Computed values

crystal	symmetry	system	functional	calculated band-gap energy [eV]	measured
SiC	Imm2	-	DFT-PBE	0.27	SiC (phase not stated): band gap = 3.0 eV (indirect)
Ba2ZrTiO6	Fm-3m	-	HSE03	3.67	Ba2ZrTiO6 (alloy, Pm-3m): band gap = 3.3 eV (diffuse reflectance)
Ba3SrTa2O9	P6_3/mmc	biaxial ε_∥ = -2.4%, (10-10) plane	HSE06@PBE	5.59	-
Ga2Al2SbPAs2	C2	-	PBE0@PBE	2.08	-
ordered Ge0.5Si4.5C	P3m1	biaxial ε_∥ = +1.5%, (0001) plane	GFN1-xTB (tight binding)	0.00	-
InGa2BN4	P3m1	-	GW (G₀W₀@PBE)	1.72	-
PbZnSSe	R3m	-	DFT-PBEsol	0.55	-
WMoO6	Pmm2	+1.5% uniaxial strain along [001]	GW (G₀W₀@PBE)	0.91	-
GeTe	-	nanosheet, in-plane ε_xx = ε_yy = +2%	DFT-PBEsol	0.83	-
TaWC2	R-3m	[1-100] axis strained by +1.6%, remaining dimensions unchanged	DFT-PBE	0.00	-
defect chalcopyrite CdGa2Se4	-	-1.5% biaxial (001) strain at constant perpendicular cell length	revTPSS	1.52	unstrained CdGa2Se4 (defect chalcopyrite, I-4): band gap = 2.32 eV (direct, unpolarized optical absorption)
Cd2Zn2S3Se	R3m	-	r2SCANh	1.52	-